Computed values

crystal, symmetry, system, theory, remark, result, experiment
Tl2WCl6, Fm-3m, -, r2SCAN meta-GGA, -, atomic volume 26.4 Å³ per atom, -
tetragonal Ti3Nb2Pd, No. 123, -, HSE06 hybrid DFT, -, mean density of states in a window of roughly ±0.4 eV centred on EF 1.030 states/eV per atom, -
trigonal Sc2GaN3, No. 164, biaxially strained by -1% in the (0001) plane, CHGNet 0.3.0 (machine-learned potential), -, strain energy 1.919 meV per atom; mean in-plane stress (negative in compression) -2.800 GPa, -
tetragonal TaAgGa2, No. 123, -, rSCAN, -, atomic volume 16.1 Å³ per atom, -
cubic CdAl2, No. 225, -, r2SCAN meta-GGA, -, atomic volume 20.9 Å³ per atom, -
rhombohedral InGa4PAs4, No. 160, under 1 GPa, HSE06 hybrid DFT, -, atomic volume 23.2 Å³ per atom, -
trigonal GaAl2BAs4, No. 156, -, PET-OMAD-S (machine-learned potential), -, bulk elastic modulus 76 GPa, -
orthorhombic MgAs2, No. 33, -, MS2, -, calculated band gap 1.44 eV, -
orthorhombic TiIr, No. 65, -, vdW-DF-C09, -, mean density of states in a window of roughly ±0.2 eV centred on EF 0.768 states/eV per atom; mean carrier speed at the Fermi energy 3.709 10⁵ m/s; Hill shear modulus 81.84 GPa; VRH Young's modulus 221.5 GPa; Poisson's ratio (Hill) 0.353; isotropic aggregate VP 5.151 km/s, -
MnCo2Ga3, P4/mmm, -1.2% biaxial strain in the (110) plane, r2SCAN meta-GGA, -, cell parameter a 2.783 angstrom; cell length c 9.406 angstrom; density 8.708 g cm⁻³; mean nearest-neighbour (NN) spacing 2.471 angstrom; shortest center-to-vertex distance in the Mn coordination polyhedron 2.625 angstrom; longest center-to-vertex distance in the Mn coordination polyhedron 2.783 angstrom, -
tetragonal LaCuSi3, No. 107, -, PET-MAD-S 1.6 (machine-learned potential), -, bulk elastic modulus 101 GPa, -
tetragonal NbMo7, No. 123, -, SCAN+rVV10, -, mean density of states in a window of roughly ±0.2 eV centred on EF 0.493 states/eV per atom, -
orthorhombic MoCuAl, No. 74, -, GGA-PBEsol, -, bulk elastic modulus 197 GPa, -
trigonal Pt3S2Se4, No. 164, -, HSE06+D3(BJ), doubtful: it relaxed to a cell whose proportions differ from the given one's by over 8%, mean density of states in a window of roughly ±0.2 eV centred on EF 0.146 states/eV per atom; Hill shear modulus 52.36 GPa; VRH Young's modulus 125.6 GPa; C11 241.0 GPa; C12 68.05 GPa; C13 42.97 GPa, -
cubic Ba2As, No. 225, -, DFT-LDA, -, atomic volume 37.3 Å³ per atom, Ba2As (I4/mmm): volume = 38.07 Å³/atom (diffraction)
orthorhombic Ta2O5, No. 59, biaxially strained by -1% in the (001) plane, PET-OMat-S (machine-learned potential), -, directionally averaged lattice thermal conductivity κL at 300 K 10.28 W m⁻¹ K⁻¹; isotropic average of the lattice thermal conductivity tensor at 300 K in the absence of isotopic disorder 10.28 W m⁻¹ K⁻¹, "Ta2O5 (phase not stated): thermal conductivity = 0.2 W/(m K) (thin film coating, photothermal displacement)"